Calculated properties

r2SCAN+rVV10 gives orthorhombic HgPrCsSe3 (110) (space group Cmcm) a surface energy σ of 0.5 J m⁻².
HSE06 gives orthorhombic PbCa3Se4 (space group Pmmm) a calculated lowest direct bandgap of 2.58 eV, a calculated band gap in the presence of spin-orbit coupling of 1.89 eV, a ρ of 4.92 g/cc and an energy above the convex hull of competing phases of 13 meV atom⁻¹.
HSE06 with spin-orbit coupling where it matters, averaged at 300 K, over all directions gives monoclinic ordered CdGeAs1.5P0.5 (space group C2) a direction-averaged hole mass from HSE06 of 0.23 m₀.
r2SCAN+rVV10 predicts that orthorhombic Al2Ca5Sb6 (space group Pbam) has a modulus of elasticity in shear of 28 GPa and a modulus of elasticity in tension of 69 GPa. In experiments on Al2Ca5Sb6 (Pbam), the shear modulus is 24.8 GPa (polycrystal, 300 K, ultrasonic sound velocities).
r2SCAN predicts that monoclinic Nb2Se2S (space group P2_1/m) has a compression modulus of 78 GPa.
r2SCAN+rVV10 predicts that CuC2N3 (space group Cmcm) has a ρ of 2.83 g/cc, an energy above the convex hull of competing phases of 346 meV atom⁻¹ and a cohesive energy (E_coh) of 5.33 eV per atom.
the study of doping limits (r2SCAN, against HSE06's band edges) predicts that tetragonal ordered ZnSn0.5Ge0.5N2 (space group I-4) has an n-type doping limit below the conduction band minimum of -0.44 eV, a p-type Fermi level limit above Ev of 0.90 eV and a lower of the n-type and p-type doping limits of -0.44 eV.
r2SCAN gives hexagonal V3Sr5O13 (space group P6_3/m) a compression modulus of 74 GPa.
HSE06 predicts that perovskite TaCaO2N has a calculated lowest direct bandgap of 1.85 eV, a ρ of 7.30 g/cc and an energy above the convex hull of competing phases of 63 meV atom⁻¹. Measurements on TaCaO2N (Pnma) find a band gap of 2.4 eV (perovskite).
r2SCAN+rVV10, without spin-orbit coupling, averaged at 300 K, over all directions gives hexagonal BN (space group P6_3/mmc) an average hole effective mass of 0.89 m₀.
G₀W₀@r2SCAN (with r2SCAN's spin-orbit coupling added) gives ZnAlAsS (space group Pmn21) a calculated lowest direct energy gap at the G0W0 level including spin–orbit interaction of 2.98 eV and a calculated minimum direct gap minus fundamental gap from G0W0 with spin-orbit coupling of 0.04 eV.
r2SCAN+U gives a neutral vanadium vacancy in calcite-type VBO3 (space group R-3c) a total magnetic moment difference (cell with one vacancy minus perfect cell) of -5 μB.
r2SCAN gives monoclinic Ga2Ge2O7 (space group C2/c) a V/N of 12 A^3/atom.
r2SCAN gives tetragonal ordered AgMg2In0.125Ga0.875Te4 (100) (space group I-42m) a surface energy σ of 0.9 J m⁻².
r2SCAN predicts that orthorhombic In3Ba7O2 (space group Cmmm) has a compression modulus of 33 GPa.
HSE06 predicts that CaZn3O4 (space group Pm-3m) has a calculated VBM–CBM gap of 2.4 eV.
r2SCAN gives monoclinic Zn2Pd8P (201) (space group C2/m) a r2SCAN E_ads(H2O, molecular) of -0.50 eV.
r2SCAN predicts that monoclinic TaBiBa2O6 (space group C2/m) has a depth of the hole polaron level of 1.21 eV and a hole self-trapping energy of 0.337 eV.
r2SCAN gives InNb2C MAX phase a V/N of 16 A^3/atom.
r2SCAN+rVV10 predicts that orthorhombic Ru3La7 (space group Pnma) has a V/N of 29 A^3/atom.
DD-r2SCANH with spin-orbit coupling gives spinel Rh2CdO4 a calculated VBM–CBM gap of 2.6 eV.
r2SCAN+rVV10 gives monoclinic ordered Sb2Te2.5S0.5 (space group Cm) a ρ of 6.09 g/cc, an energy above the convex hull of competing phases of 25 meV atom⁻¹ and a cohesive energy (E_coh) of 2.81 eV per atom.
a calculation of effective masses (r2SCAN on HSE06's structure, without spin-orbit coupling) predicts that rhombohedral Al2Zn3Se6 (space group R3) has an energy separation between the highest and second-highest valence bands at the VBM k-point of 0.22 eV.
r2SCAN+rVV10 predicts that Ag2Au3 (space group P4/m) has a ΔHf of -0.1 eV per atom.
r2SCAN predicts that thorutite (Ti2ThO6) has a ΔHf of -3.6 eV per atom. In experiments on it, the formation enthalpy is -3095 kJ/mol (monoclinic (thorutite), 298 K).
r2SCAN predicts that hexagonal SnZr5Sb3 (11-20) (space group P6_3/mcm) has a surface energy σ of 1.1 J m⁻².
r2SCAN+rVV10 predicts that orthorhombic Au5Cr3 (001) (space group Cmmm) has a surface energy σ of 1.7 J m⁻².
r2SCAN+U predicts that trigonal Mo2FeCsO8 (space group P-3m1) (remark: the magnetic order is undecided) has a magnetic moment of 0.0 Bohr magnetons per atom.
HSE06+D3 predicts that tetragonal ZnCuAgGeTe4 (space group I-4) has a magnetic moment of 0.0 Bohr magnetons per atom.
r2SCAN+rVV10 predicts that monoclinic ScSbS3 (space group P2_1/m) has a compression modulus of 29 GPa.
r2SCAN+U predicts that triclinic Cu5Li2Si4O14 (space group P-1) has a magnetic moment of 0.0 Bohr magnetons per atom.
r2SCAN predicts that cubic Zr3YN4 (space group Pm-3m) has a ρ of 6.90 g/cc, an energy above the convex hull of competing phases of 51 meV atom⁻¹, a cohesive energy (E_coh) of 6.95 eV per atom and an electronic DOS g(EF) of 0.28 per eV per atom.